Calculated properties

TiS2 in I41/amd, Sr substituting for Ti, 1 in 8
functional: DFT-HSE06
computed largest energy gap near the Fermi level: 0.506 eV
computed highest occupied to lowest unoccupied eigenvalue gap: 0.000 eV
highest spin moment of any atom: 0.000 μB
experiment: undoped TiS2 (C6, P-3m1): optical gap 0.7 eV (298 K, Ti1+xS2, x near 0)

MgPb2Se3 in P-3m1, trigonal, (10-10)-oriented surface, 3.6-Å-thick slab
functional: HSE12
electron affinity (EA): 3.4 eV

HgPb2Br4 in C2/m, monoclinic, (001)-oriented surface, 14.4-Å-thick slab
functional: r2SCAN+rVV10
electron affinity (EA): 4.2 eV

Cs2TeCl4Br2 in I4/mmm, tetragonal
functional: DFT-HSE06
computed minimum direct band gap: 3.372 eV

CaLaPd5As2 in P4/mmm, tetragonal, neutral Pd vacancy (12-fold site), pure-element reservoirs, 36-atom supercell
functional: DFT-PBEsol
formation energy E_f: 0.7 eV

RhPS in P213, cubic
functional: DFT-r2SCAN
volume: 15 Å³ per atom

Ta4WC5 in C2/m, monoclinic, (100)-oriented surface, 13.5-Å-thick slab
functional: DFT-HSE06
density of electronic states g(E) within roughly 0.2 eV on either side of the Fermi level: 0.350 states/eV per atom

CuZn2Al, (100) film, about 9 Å thick (on the ordered crystal's own axes)
functional: DFT-PBEsol
remark: doubtful
density of electronic states g(E) within roughly 0.2 eV on either side of the Fermi level: 0.291 states/eV per atom

BaRh3Ge2 in P6/mmm, hexagonal, Sr dopant on a Ba site, substituted fraction x = 1/6
functional: vdW-DF3-opt1
density of electronic states g(E) within roughly 0.4 eV on either side of the Fermi level: 0.366 states/eV per atom

PuBr3 in Cmcm, orthorhombic
functional: optPBE-vdW
highest spin moment of any atom: 5.051 μB

Sb2SSe2 in R3m, rhombohedral
functional: TASK
directionally averaged hole effective mass (harmonic mean): 0.833 mₑ

pyrite-type GeN2 in Pa-3, cubic, Cl dopant on a N site, dopant: Cl, 12.5%
functional: MN15
computed largest energy gap near the Fermi level: 4.327 eV
computed highest occupied to lowest unoccupied eigenvalue gap: 4.327 eV

AgCuIn2Se4 in I-42m, tetragonal, S dopant on a Se site, substituted fraction x = 1/16
functional: PET-OMat-S (machine-learned potential)
substitution energy: 0.0 eV

YPd9In2 in P4/mmm, tetragonal, neutral O interstitial, pure-element reservoirs, 24-atom supercell
functional: DFT-HSE06
remark: doubtful: it includes the strain energy of another functional's geometry
formation energy E_f: -0.3 eV

ScNiSn in P-62m, hexagonal
functional: MACE-MPA-0 (machine-learned potential)
volume: 18 Å³ per atom
experiment: ScNiSn (Pnma): volume 18.03 Å³/atom (diffraction)

RhIrAl4 in P4/mmm, tetragonal, Ru dopant on a Rh site, substituted fraction x = 1/4
functional: revTPSS
density of electronic states g(E) within roughly 0.4 eV on either side of the Fermi level: 0.345 states/eV per atom